First-principles data

compound & symmetry & theory & V/N [Å3/atom] & experiment \\
\hline
layered LiCoO2 & R-3m & CHGNet 0.3.0 (machine-learned potential) & 8 & volume = 8.06 Å³/atom (diffraction) \\
ScBiO2Se & Cmcm & PBEsol & 17 & - \\